compound, symmetry, system, theory, result, measured
InGa7Se7S, P3m1, -, HSE06@PBE, calculated band gap 1.61 eV, -
defect chalcopyrite CdGa2Te4, -, (100) plane strained biaxially by +1%, PET-OMAD-S+D3(BJ) (machine-learned potential), volume 29.9 Å3/atom, unstrained CdGa2Te4 (I-4): volume 31.32 Å³/atom (diffraction)
Mg2ZnO3, P-3m1, -1.2% uniaxial strain along [0001], PBE0, calculated minimum vertical band gap 5.609 eV, -
MnFeCo3Pt3, "R-3m, #166", -, WC, magnetization M 1.46 μB/atom, -
Tb3Co11B4, "P6/mmm, #191", -, GGA-PBE, volume 11.9 Å3/atom, -
2H-CuAlO2, "P63/mmc, #194", "-3.6% (0001) biaxial strain, out-of-plane dimension fixed", rigid-ion Morse (force field), lowest q = 0 optical phonon frequency ν_opt (minus sign if imaginary) -102.0 1/cm, -
GaAlN2, P3m1, +2% biaxial strain in the (0001) plane, WC, directional harmonic mean hole mass ⟨1/mh*⟩⁻¹ 0.590 m_e, -
ordered Ta0.5Nb0.5N, "Pmma, #51", +0.5% uniaxial deformation along [010], r²SCAN, "mean density of states in a window of roughly ±0.2 eV centred on EF 0.163 states/eV per atom; strain energy 0.428 meV per atom; σ (uniaxial, tension positive) 2.665 GPa", -
15R-ZnS, -, -3.6% uniaxial deformation along [11-20], PET-OMat-S (machine-learned potential), "strain energy 7.842 meV per atom; σ (uniaxial, tension positive) -3.480 GPa", -
wurtzite MgO, P63mc, +1.6% uniaxial strain along [11-20], GW (G₀W₀@PBE), calculated minimum vertical band gap 5.500 eV, unstrained MgO (Fm-3m): band gap 7.83 eV
Pt6GeSi2, "P-6, #174", (0001) plane strained biaxially by -1.5%, rSCAN, calculated band gap 0.00 eV, -
CuGaTe2, "R3m, #160", -, PET-MAD-S 1.6 (machine-learned potential), Debye temperature ΘD from the average sound velocity 217.3 K, "CuGaTe2 (chalcopyrite, I-42d): Debye temperature 183 K"